Computed values

Gd₂W₄O₁₅ (P2₁/c) by hybrid DFT (HSE06) -> computed least direct gap 5.51 eV
K2V3O8 (P4bm) by hybrid DFT (HSE06) -> computed least direct gap 3.13 eV, density 2.80 g/cm³, energy above competing phases -27 meV/atom [expt.: optical gap = 0.5 eV (in the basal plane, ab-plane reflectance with Kramers-Kronig analysis)]
BeSi₂C₂ (P3m1) by DFT (r2SCAN) -> computed least direct gap 1.81 eV
Be₄Si₁₁H₂₁ (P1̄) by hybrid DFT (HSE06) -> computed least direct gap 3.35 eV
ScCrTeO₆ (P3̄1c) by r2SCAN+U -> computed least direct gap 2.85 eV, computed band gap with spin-orbit coupling 2.77 eV
Zn₂AsI (I4̄2d) by hybrid DFT (HSE06) -> computed least direct gap 2.30 eV
Rb₄Hg₃Zn₃Ge₂Se₁₂ (C2/c) by hybrid DFT (HSE06) -> computed least direct gap 1.82 eV
InAl₃As₄ (R3m) by hybrid DFT (HSE06) -> computed least direct gap 1.83 eV, computed band gap with spin-orbit coupling 1.53 eV
Mg₃TeO₆ (magnesium orthotellurate) (Ia3̄) by hybrid DFT (HSE06) -> computed least direct gap 4.19 eV
cadmoselite (cadmium(II) selenide) by hybrid DFT (HSE06) -> computed least direct gap 1.58 eV [expt.: band gap = 1.74 eV (300 K)]
K5InSe4 (P21/c) by hybrid DFT (HSE06) -> computed least direct gap 2.58 eV
VOF₃ (vanadium trifluoride oxide) (P2₁/c) by DFT (r2SCAN) -> computed least direct gap 3.87 eV
orthorhombic silver indium disulfide by hybrid DFT (HSE06) -> computed least direct gap 1.61 eV [expt.: band gap = 1.96 eV (orthorhombic, single crystal)]
WMoTeSe₃ (Pmn2₁) by hybrid DFT (HSE06) -> computed least direct gap 1.47 eV
Cs₆PdGe₂S₈ (P1̄) by hybrid DFT (HSE06) -> computed least direct gap 3.00 eV, computed band gap with spin-orbit coupling 2.94 eV
CsRb₅BaSi₈O₂₀ (Pm) by hybrid DFT (HSE06) -> computed least direct gap 5.92 eV, computed band gap with spin-orbit coupling 5.78 eV
LuHfPt₂SnBi (P4̄m2) by hybrid DFT (HSE06) -> computed least direct gap 0.73 eV
SrV₂O₄ (C222₁) by r2SCAN+U -> computed least direct gap 1.40 eV
ZnGa₄Se₅ (P3m1) by HSE06+D3 -> computed least direct gap 1.12 eV, computed band gap with spin-orbit coupling 1.09 eV, density 5.28 g/cm³, energy above competing phases 69 meV/atom
BaDyAgTe3 (Cmcm) by hybrid DFT (HSE06) (remark: 4f levels left out) -> computed least direct gap 1.63 eV
MgAl3GeN5 (C2221) by DFT (r2SCAN) -> computed least direct gap 4.00 eV
Bi₂O₂Se (bismuth oxyselenide) (I4/mmm) by hybrid DFT (HSE06) -> computed least direct gap 2.13 eV
GaTaO₄ (gallium orthotantalate) (Cmmm) by hybrid DFT (HSE06) -> computed least direct gap 3.63 eV, computed band gap with spin-orbit coupling 3.64 eV [expt.: GaTaO4 (P2/c): band gap = 4.61 eV (powder, diffuse reflectance)]
Zn2AsBr (I-42d) by HSE06+D3 -> computed least direct gap 2.28 eV, computed band gap with spin-orbit coupling 2.16 eV, density 4.89 g/cm³, energy above competing phases 42 meV/atom
pyrochlore lutetium stannate by hybrid DFT (HSE06) -> computed least direct gap 4.42 eV, computed band gap with spin-orbit coupling 4.40 eV
alpha-SrCN2 (Pnma) by HSEsol -> computed least direct gap 5.45 eV, computed band gap with spin-orbit coupling 4.77 eV, density 3.26 g/cm³, energy above competing phases -367 meV/atom
marcasite-type FeSe2 (Pnnm) by hybrid DFT (HSE06) -> computed least direct gap 2.19 eV
Mg6NbO8 (Pmma) by hybrid DFT (HSE06) -> computed least direct gap 1.90 eV
PbSn₃Se₄ (P2₁/m) by hybrid DFT (HSE06) -> computed least direct gap 1.29 eV
MgTiO₂F₂ (Pc) by r2SCANh -> computed least direct gap 4.18 eV, density 3.68 g/cm³, energy above competing phases 138 meV/atom
Cu₅ZnGe₆O₁₈ (P2/m) by hybrid DFT (HSE06) -> computed least direct gap 3.54 eV
Gd2MgSiO6 (P21/c) by hybrid DFT (HSE06) -> computed least direct gap 7.07 eV, computed band gap with spin-orbit coupling 6.76 eV